2H-WSe2 (space group P63/mmc), (0001) surface / r²SCAN+rVV10 / surface formation energy: 0.20 J m⁻²
Ti3TaAl2C2 (space group P3m1) / r2SCAN / enthalpy of formation: -0.76 eV/atom
orthorhombic PdS2 / QSGW / computed band gap: 1.02 eV; vs observed: band gap 0.7 eV
Cs2BaP2O7 (space group P21/c), gap: G0W0, wavelength: 589, thickness: 500 / r²SCAN+rVV10 / computed Kane parameter E_p for the transition across the lowest direct bandgap: 0.00 eV
Cr5Te4Se4 (space group C2/m) / r2SCAN / maximum on-site magnetic moment: 3.09 μ_B / μ_0M_s: 0.55 T / magnitude of the spin polarization at the Fermi level: 66 % / FM stabilisation energy against the most favourable competing order: 25 meV per magnetic atom
BaZnGa (space group Imm2) / r²SCAN+rVV10 / magnetic moment per atom: 0.00 μ_B/atom
Bi23AuTe24Se24 (space group Cm), (010) surface / r²SCAN+rVV10 / surface formation energy: 0.46 J m⁻²
TiMo4 (space group R-3m) / r2SCAN / elongation of the equilibrium crystal habit: 1 / particle flatness (Wulff model): 1 / weighted surface energy γ̄ (Wulff shape): 3.01 J m⁻² / formation energy of a 5 nm nanoparticle: 0.227 eV/atom / particle sphericity from the Wulff construction: 0.97
Sc4TiCo5 (space group P4/mmm), (105)-oriented surface / r²SCAN+rVV10 / work function: 4.16 eV
Ag2CdGeTe3Se (space group Cm) / HSE06 / hole Fermi surface complexity factor (HSE06): 1.0 / HSE06 hole effective mass along the lightest direction: 0.17 mₑ / maximum effective mass of holes over all directions with the HSE06 hybrid functional: 1.25 mₑ / smallest HSE06 direct gap between the top two valence bands near the band edge: 0.07 eV / assured N_v*K* for holes (HSE06): 1.0 / assured hole density-of-states effective mass (HSE06): 0.36 mₑ
Zn2Sn2As3N (space group C2), (100) surface / r2SCAN / surface formation energy: 0.69 J m⁻²
Nd5Ir2Bi (space group I4/mcm), (001)-oriented surface / r2SCAN / work function: 3.61 eV
PbGa2O5 (space group Cmcm) / r2SCAN / average volume per atom: 12.5 Å3/atom
NaYSe2 (space group R-3m) / r2SCAN / average volume per atom: 25.6 Å3/atom
Y2CrSbO7 (space group Imma) / r²SCAN+U / B_0: 193 GPa
Hg24Cd7MnSe32 (space group Cm) / r²SCAN+rVV10 (remark: the magnetic order is undecided) / maximum on-site magnetic moment: 4.25 μ_B / μ_0M_s: 0.03 T / magnitude of the spin polarization at the Fermi level: 73 % / FM stabilisation energy against the most favourable competing order: 0.0 meV per magnetic atom